First-principles data

Ag2PdBr3Cl3 (P31m, trigonal) by r²SCAN => cell volume per atom 24 Å³ per atom
Li6NiCl8 (Fm-3m, cubic) by r2SCAN+rVV10 => G-modulus 23 GPa, Young's modulus of elasticity 56 GPa
Na2ZnSiO4 (I-4, tetragonal) by HSE06 => ΔHf -2.2 eV/atom
VMnNi2Sb2 (P-4m2) by r²SCAN => ΔHf -0.3 eV/atom
PaO2I (P-3m1, trigonal) by r2SCAN+rVV10 => E_exf per unit area 17.8 meV/Å²
AlCrVSe4 (Pmc2_1, orthorhombic) by r²SCAN => calculated smallest direct gap 0.73 eV
BaCu2O2 (I41/amd) by PBE => ΔHf -1.3 eV/atom
CsAu2As (Pnma, orthorhombic) by HSE06 => calculated smallest direct gap 1.90 eV
SrCuMnF7 (C2/c, monoclinic) by r²SCAN => ΔHf -2.9 eV/atom
tetragonal RbO2 (I4/mmm, tetragonal) by PBE => cell volume per atom 21 Å³ per atom; vs observed: volume 21.23 Å³/atom (diffraction)
Mg6Cu16Si7-type Mn6Ni16Ge7 by r²SCAN => cell volume per atom 12 Å³ per atom
RbFe(CO3)2 (R-3m, rhombohedral) by r²SCAN => cell volume per atom 13 Å³ per atom
LiRh2Pb (Fm-3m) by r²SCAN => theoretical density 11.33 g cm⁻³, E_coh 4.09 eV/atom, Fermi-level density of states 0.338 per eV per atom
Li4GeO3(O2) (P2_1, monoclinic) by r²SCAN => ΔHf -1.8 eV/atom
LaPtAl (Pbcm, orthorhombic) by r²SCAN => ΔHf -1.1 eV/atom
Ti3Cu2As4 (P-3m1, trigonal) by r²SCAN => theoretical density 6.29 g cm⁻³, E_hull (compound itself excluded from the hull) 14 meV atom⁻¹, E_coh 4.39 eV/atom, Fermi-level density of states 0.37 per eV per atom
Tl3VF6 (R-3m, rhombohedral) by r2SCAN+U (remark: the magnetic order is undecided) => site magnetic moment (max.) 1.54 μ_B, net magnetization 0.12 T, FM stabilisation energy against the most favourable competing order 0.0 meV per magnetic atom
AuBe (P213) by r²SCAN => net magnetization 0.0 μB per atom
KWF7 (R3m, rhombohedral) by HSE06 => ΔHf -2.8 eV/atom
NaRuF4 (Fdd2, orthorhombic) by r²SCAN => calculated energy band gap 0.7 eV
H6Si5O7 (C2, monoclinic) by PBE => theoretical density 1.33 g cm⁻³, E_hull (compound itself excluded from the hull) 26 meV atom⁻¹, E_coh 4.84 eV/atom
ZrGe2O6 (C2/m, monoclinic) by HSE06 => calculated smallest direct gap 5.63 eV, theoretical density 5.65 g cm⁻³
N2S3Cl2 (P2_1, monoclinic) by r2SCAN+rVV10 => cell volume per atom 22 Å³ per atom
LaCoO3 (P-1, triclinic) by r²SCAN => net magnetization 0.4 μB per atom; vs observed: LaCoO3 (phase not stated): saturation moment per atom 0.14 μB (film, 10 K, epitaxially strained on LSAT(111))
CsHgBr3 (P3_121, trigonal) by r2SCAN+rVV10 => theoretical density 5.30 g cm⁻³, E_hull (compound itself excluded from the hull) -10 meV atom⁻¹, E_coh 2.38 eV/atom
V2SbP (Cmcm, orthorhombic), double counting: fixed, kelvin: 600 by PBEsol+DMFT at 600 K with a fixed double counting, paramagnetic => DMFT gap in the paramagnetic phase 0.0 eV, mass enhancement m*/m from DFT+DMFT 1.7, Sommerfeld parameter γ per f.u. in dynamical mean-field theory (DMFT) 18.7 mJ/(mol K²), largest persistent on-site moment along one axis in the paramagnetic DMFT solution 0.7 μ_B, maximum DMFT instantaneous local moment √⟨m_z²⟩ 2.04 μ_B
manganochromite (MnCr2O4) by r2SCAN+U => calculated smallest direct gap 2.93 eV; vs observed: band gap 2.5 eV (single crystal, 10 K, optical conductivity onset from reflectivity)
Na2MnCl4 (Pbam, orthorhombic) by r²SCAN => cell volume per atom 22 Å³ per atom; vs observed: volume 22.66 Å³/atom (diffraction)
Cm3BO6 (Cmc21) by HSE06 => calculated energy band gap 4.8 eV
YPt4Al (Cmmm, orthorhombic) by r²SCAN => theoretical density 14.15 g cm⁻³, E_hull (compound itself excluded from the hull) 42 meV atom⁻¹, E_coh 6.14 eV/atom, Fermi-level density of states 0.30 per eV per atom
Ta4WNi2Os (P4mm) by PBE => net magnetization 0.0 μB per atom
Fe2Rh2O5F3 (Amm2) by r2SCAN+U => site magnetic moment (max.) 3.84 μ_B, net magnetization 0.07 T, abs((N_↑ − N_↓)/(N_↑ + N_↓)) at EF 42 %, FM stabilisation energy against the most favourable competing order -15.8 meV per magnetic atom